Computed values

compound	symmetry	case	method	volume per atom [Å³/atom]	measured
Zn3Se2Te	P3m1	-	DFT (PBEsol)	24.2	-
trigonal selenium	-	-	r²SCAN+rVV10	26.9	volume 26.10 Å³/atom (diffraction)
ordered W0.5Mo0.5Se2	P-6m2	-0.8% isotropic strain within the (0001) plane	rev-vdW-DF2	20.3	-
KLiCrCl6	F-43m	-	SevenNet-l3i5 (machine-learned potential)	25.9	-
zinc-blende TiC	F-43m	-	DFT (LDA)	12.6	TiC (Fm-3m): volume 10.13 Å³/atom (diffraction)
CeRuPO	P4/nmm	P = 20 GPa	MACE-MPA-0 (machine-learned potential)	14.2	-
TaVN	P3m1	-	PET-OMAD-S (machine-learned potential)	11.7	-
ordered Sc0.75Al0.25N	P4/mmm	-	DFT (PBEsol)	10.6	-